First-principles data

| crystal | symmetry | system | theory | remark | result | lab value |
|---|---|---|---|---|---|---|
| Nb2PtNiSi2 | P21/m | - | SevenNet-l3i5 (machine-learned potential) | without LO-TO splitting | top zone-centre optical mode 395 1/cm | - |
| Ti2PbCN2 | P3m1 | - | MACE-MPA-0 (machine-learned potential) | - | E$_f$ -0.60 eV/atom | - |
| A15 Nb3Ge | Pm-3n | - | DFT-PBE | - | crystal density 8.489 g/cc; average nearest-neighbor distance 2.657 angstrom; lattice parameter a 5.161 angstrom; ⟨d$_{NN}$⟩ (Ge site, 12-fold coordination) 2.885 angstrom | density = 8.47 g/cm³ (β-W type, X-ray density), a = 5.166 Å (β-W) |
| Bi$_2$SeTe$_2$ | - | nanosheet | DFT-PBE | without LO-TO splitting | top zone-centre optical mode 152 1/cm | - |
| LaBi3 | Pm-3m | - | WC | - | electronic density of states near the Fermi level (within about 0.2 eV) 0.564 states/eV per atom | - |
| monoclinic TaW$_4$ | C2/m | - | DFT (LDA) | - | calculated band gap 0.00 eV | - |
| trigonal calcium nitride hydride | P$\bar{3}$m1 | under uniaxial strain of -3% in the [0001] direction, other dimensions fixed | PET-OMat-S+D3(BJ) (machine-learned potential) | - | E$_{strain}$ 4.996 meV/atom; uniaxial stress σ (positive in tension) -3.497 GPa | - |
| monoclinic GeN$_8$Si$_2$Sn$_3$ | Pm | (001)-plane biaxial strain: -0.75% | DFT-PBE | - | E$_{strain}$ 1.228 meV/atom; mean in-plane stress (negative in compression) -1.742 GPa | - |
| monoclinic silicon disulfide | P2$_1$/c | (100)-plane biaxial strain: +1% | revPBE+D3(BJ) | - | average volume per atom 21.3 Å3/atom | unstrained SiS2 (I-42d): volume = 21.34 Å³/atom (diffraction) |
| orthorhombic Co$_2$MgO$_6$Sn | Amm2 | - | DFT-r2SCAN | - | net magnetic moment μ 0.00 μB/atom | - |
| rhombohedral O$_{10}$TiZr$_4$ | R$\bar{3}$m | - | SevenNet-l3i5 (machine-learned potential) | without LO-TO splitting | top zone-centre optical mode 642 1/cm | - |
| cubic lanthanum aluminate | Pm$\bar{3}$m | 12 GPa | DFT-HSE06 | - | calculated smallest valence-to-conduction band gap at the same k-point 5.120 eV | LaAlO3 (perovskite, R-3c) at ambient pressure: band gap = 5.6 eV |